Calculated properties

At the r²SCAN+rVV10 level, BeLi$_4$N$_2$ in #166 shows a mean atomic volume of 9.2 A^3/atom.

According to GGA-PBE, GaCaBa$_2$ in #63 has a mean atomic volume of 43.4 A^3/atom.

According to r²SCAN+rVV10, Tl$_3$SbSe$_3$ in #198 has a mean atomic volume of 30.1 A^3/atom.

At the r²SCAN+U level, CrLi$_3$O$_3$F in #221 shows a mean atomic volume of 7.5 A^3/atom.

As measured, Cs3AsO4 (Pnma) has a volume of 23.30 Å³/atom (diffraction). At the r2SCAN meta-GGA level, Cs3AsO4 in Imm2 shows a mean atomic volume of 23.9 A^3/atom.

When AlKF4 (P4/mbm) is measured, the volume is 13.05 Å³/atom (diffraction). According to r²SCAN+rVV10, AlKF$_4$ in #127 has a mean atomic volume of 12.7 A^3/atom.

At the r2SCAN meta-GGA level, FeBa$_2$IO$_6$ in #8 shows a mean atomic volume of 14.6 A^3/atom.

According to GGA-PBEsol, Zr$_2$P$_3$S in #99 has a mean atomic volume of 16.4 A^3/atom.

According to r2SCAN meta-GGA, Ga$_8$Rh$_3$Yb$_3$ in #71 has a mean atomic volume of 17.8 A^3/atom.

At the r²SCAN+rVV10 level, Au$_7$AgCu$_2$CoO$_2$ in #156 shows a mean atomic volume of 14.5 A^3/atom.

At the r²SCAN+D4 level, VClOF$_6$ in #6 shows a mean atomic volume of 15.0 A^3/atom.

According to r2SCAN meta-GGA, Sn$_4$BaTe$_5$ in #139 has a mean atomic volume of 35.1 A^3/atom.

At the vdW-DF-cx level, SnGeO$_3$ in #148 shows a mean atomic volume of 14.8 A^3/atom.

Measurements on CoLaO3 (Pm-3m) find a volume of 11.15 Å³/atom (diffraction). According to r2SCAN meta-GGA, CoLaO$_3$ in #167 has a mean atomic volume of 11.0 A^3/atom.

According to r2SCAN meta-GGA, rhombohedral Ba₂ThPoO₆ in R3̄, rhombohedral has a mean atomic volume of 17.7 A^3/atom.

According to r²SCAN+rVV10, CsK2P in Fm-3m has a mean atomic volume of 32.5 A^3/atom.

According to r2SCAN meta-GGA, Li3FeMoO5 in P-1 has a mean atomic volume of 9.0 A^3/atom.

At the r2SCAN meta-GGA level, RuSi4P4 in P1 shows a mean atomic volume of 16.8 A^3/atom.

At the r2SCAN meta-GGA level, Bi$_6$SrTe in #123 shows a mean atomic volume of 35.5 A^3/atom.

Experiment gives AgCuO2 (R-3m) a volume of 12.39 Å³/atom (diffraction). According to GGA-PBEsol, AgCuO2 in C2/m has a mean atomic volume of 11.9 A^3/atom.

According to r2SCAN meta-GGA, Pt$_2$Na$_2$B in #55 has a mean atomic volume of 15.9 A^3/atom.

According to r2SCAN meta-GGA, InMg$_3$Sb$_3$ in #186 has a mean atomic volume of 29.2 A^3/atom.

According to r²SCAN+rVV10, AgSb$_6$PTe$_2$ in #166 has a mean atomic volume of 27.0 A^3/atom.

At the r2SCAN meta-GGA level, Pb$_3$As$_2$ in #166 shows a mean atomic volume of 29.5 A^3/atom.

According to r²SCAN+rVV10, CaGa2Cl6 in R-3 has a mean atomic volume of 28.6 A^3/atom.

According to r²SCAN+rVV10, PbIn2Se4 in Cccm has a mean atomic volume of 28.4 A^3/atom.

At the r²SCAN+rVV10 level, RhMg$_2$BaH$_8$ in #166 shows a mean atomic volume of 10.6 A^3/atom.

Experiment gives AlNaSe2 (C2/c) a volume of 24.88 Å³/atom (diffraction). According to GGA-PBEsol, AlNaSe$_2$ in #122 has a mean atomic volume of 25.8 A^3/atom.

At the r2SCAN meta-GGA level, RhMo$_3$ in #223 shows a mean atomic volume of 15.2 A^3/atom.

Experiment gives SnTe (Fm-3m) a volume of 31.45 Å³/atom (diffraction). According to vdW-DF-cx, SnTe in #62 has a mean atomic volume of 30.7 A^3/atom.

According to GGA-PBE, Nb$_3$LuH$_8$ in #221 has a mean atomic volume of 8.4 A^3/atom.

According to HSE06+D3, Zr$_3$Po$_3$Cl$_{14}$ in #1 has a mean atomic volume of 30.0 A^3/atom.